{"compound": "alpha-gallium phosphate", "system": "biaxial ε∥ = +1.5%, (0001) plane", "measured": "unstrained GaPO4 (P3121): band gap = 7.1 eV", "method": "GGA-PBEsol", "calculated smallest direct gap [eV]": 4.433}
{"compound": "cubic NaAg2", "space_group": "Fd-3m", "system": "P = 2.5 GPa", "method": "PET-OMat-S (machine-learned potential)", "lowest optical-branch frequency at the BZ center (negative for an imaginary mode) [cm^-1]": 57.67}
{"compound": "1T-TaSe2", "space_group": "P-3m1", "method": "MS2", "density of states within about 0.2 eV of the Fermi energy [states/eV per atom]": 0.474, "Fermi-surface average of vF [10⁵ m/s]": 5.749}
{"compound": "baddeleyite-type NbNO", "space_group": "P21/c", "measured": "volume = 10.65 Å³/atom (diffraction)", "method": "GGA-PBEsol", "volume per atom [Å3/atom]": 10.5}
{"compound": "monoclinic BaNaAgSnSe4", "space_group": "C2", "system": "P = 1 GPa", "method": "GGA-PBE", "calculated smallest direct gap [eV]": 1.105}
{"compound": "hexagonal K5LiSe3", "space_group": "P-62m", "method": "PBE+D3(BJ)", "remark": "doubtful", "directional harmonic mean hole mass ⟨1/mh*⟩⁻¹ [m0]": 2.662}
{"compound": "triclinic InGaAl2Sb4", "space_group": "P1", "system": "ordered P1 structure with 58% unlike-atom pairs", "method": "revTPSS", "remark": "doubtful: it includes the strain energy of another functional's geometry", "energy difference ΔE with respect to the Cm arrangement having 46% dissimilar-atom pairs [meV per atom]": -0.353}
{"compound": "orthorhombic Hf3VO8", "space_group": "Amm2", "method": "LDA", "calculated energy gap [eV]": 0.00}
{"compound": "trigonal GaAl2P2Sb", "space_group": "P3m1", "method": "GGA-PBEsol", "elastic modulus C44 [GPa]": 32.71, "Voigt-Reuss-Hill Poisson ratio ν_VRH": 0.277, "hardness (Vickers, empirical estimate) [GPa]": 5.506, "longitudinal wave velocity of the polycrystalline aggregate [km s⁻¹]": 5.668, "isotropic aggregate VS [km s⁻¹]": 3.146, "Debye temperature derived from elastic moduli [K]": 366.4}
{"compound": "BaPbS2", "space_group": "R-3m", "method": "SevenNet-0 (machine-learned potential)", "remark": "without LO-TO splitting", "highest phonon wavenumber at q = 0 (without LO–TO splitting) [cm^-1]": 230}
{"compound": "orthorhombic Ta3Hf2N5", "space_group": "Amm2", "method": "MACE-MPA-0 (machine-learned potential)", "remark": "without LO-TO splitting", "highest phonon wavenumber at q = 0 (without LO–TO splitting) [cm^-1]": 482}
{"compound": "hcp cobalt", "measured": "shear modulus = 80 GPa (298 K), Young's modulus = 211 GPa (modulus in tension), C11 = 307 GPa (hcp, 298 K), C12 = 165 GPa (hcp), C13 = 103 GPa (single crystal, 298 K), C33 = 358.1 GPa (single crystal, 300 K)", "method": "EAM (force field)", "GH [GPa]": 93.25, "modulus of elasticity (Hill average) [GPa]": 241.3, "elastic modulus C11 [GPa]": 313.3, "elastic modulus C12 [GPa]": 146.0, "elastic modulus C13 [GPa]": 119.9, "elastic modulus C33 [GPa]": 361.2}
{"compound": "Pb4SSe3", "space_group": "Pmm2", "method": "GGA-PBE", "remark": "doubtful: it includes the strain energy of another functional's geometry", "E_form [eV per atom]": -0.55}
{"compound": "cubic Ba2ZnMoO6", "space_group": "Fm-3m", "system": "P = 12 GPa", "method": "GGA-PBE", "remark": "doubtful", "lowest optical-branch frequency at the BZ center (negative for an imaginary mode) [cm^-1]": 130.5}
{"compound": "orthorhombic Ta3Hf4VSi8", "space_group": "Pmm2", "method": "GGA-PBEsol", "remark": "doubtful: it includes the strain energy of another functional's geometry", "E_form [eV per atom]": -0.40}
{"compound": "2H-gallium arsenide", "system": "+3.6% [0001] uniaxial strain", "measured": "unstrained GaAs (F-43m): volume = 22.59 Å³/atom (diffraction)", "method": "Tersoff (force field)", "volume per atom [Å3/atom]": 23.0}
{"compound": "TiMoSi", "space_group": "P3m1", "method": "GGA-PBEsol", "calculated energy gap [eV]": 0.00}
{"compound": "Ca2SeTe", "space_group": "R-3m", "system": "-3% biaxial strain in the (10-10) plane", "method": "HSE06@PBE", "calculated smallest direct gap [eV]": 3.192}
{"compound": "K2TaNbO6", "space_group": "P4/mmm", "method": "PET-MAD-S 1.6 (machine-learned potential)", "volume per atom [Å3/atom]": 12.8}
{"compound": "WAs", "space_group": "I41md", "system": "on the lattice of TaAs", "method": "LDA", "calculated energy gap [eV]": 0.00}
{"compound": "trigonal Nb2S3Te", "space_group": "P3m1", "method": "GGA-PBE", "density of states within about 0.2 eV of the Fermi energy [states/eV per atom]": 0.949}
{"compound": "cubic Al2PdAu", "space_group": "Fm-3m", "method": "r2SCAN+rVV10", "volume per atom [Å3/atom]": 14.9}
{"compound": "ZrSnTe4", "system": "sheet", "method": "r²SCAN", "density of states within about 0.2 eV of the Fermi energy [states/eV per atom]": 0.254}
{"compound": "tetragonal GaSbP2", "space_group": "P-4m2", "method": "GGA-PBEsol", "lowest optical-branch frequency at the BZ center (negative for an imaginary mode) [cm^-1]": 37.62}
{"compound": "tetragonal Ba3Pb2O7", "space_group": "I4/mmm", "method": "MACE-MPA-0+D3(BJ) (machine-learned potential)", "lowest optical-branch frequency at the BZ center (negative for an imaginary mode) [cm^-1]": 49.77}
{"compound": "CsCl-type aluminum antimonide", "method": "PW91", "remark": "doubtful", "Fermi-surface average of vF [10⁵ m/s]": 13.31}
{"compound": "monoclinic Ta3IrO8", "space_group": "P2/m", "method": "PW91", "remark": "doubtful: it includes the strain energy of another functional's geometry", "E_form [eV per atom]": -2.24}
{"compound": "orthorhombic Cd3HgS2Se2", "space_group": "Pmm2", "method": "PET-OMat-S (machine-learned potential)", "GH [GPa]": 15.86, "modulus of elasticity (Hill average) [GPa]": 42.83}
{"compound": "tetragonal NaAgSe", "space_group": "P4/nmm", "method": "GGA-PBE", "calculated energy gap [eV]": 0.15}
{"compound": "MgMnBi", "space_group": "F-43m", "method": "PET-OMat-S (machine-learned potential)", "remark": "without LO-TO splitting", "highest phonon wavenumber at q = 0 (without LO–TO splitting) [cm^-1]": 201}
{"compound": "stishovite (silica)", "space_group": "P4_2/mnm", "measured": "shear modulus = 228 GPa (Brillouin scattering), Young's modulus = 536.2 GPa (stishovite), C11 = 453 GPa (stishovite (rutile structure), 298 K), C12 = 211 GPa (stishovite (rutile structure), 298 K), C13 = 203 GPa (stishovite (rutile structure), 298 K)", "method": "GGA-PBEsol", "GH [GPa]": 211.5, "modulus of elasticity (Hill average) [GPa]": 511.9, "elastic modulus C11 [GPa]": 424.6, "elastic modulus C12 [GPa]": 200.5, "elastic modulus C13 [GPa]": 184.8}
{"compound": "PtPdNi2", "space_group": "C2/m", "method": "GGA-PBEsol", "volume per atom [Å3/atom]": 12.9}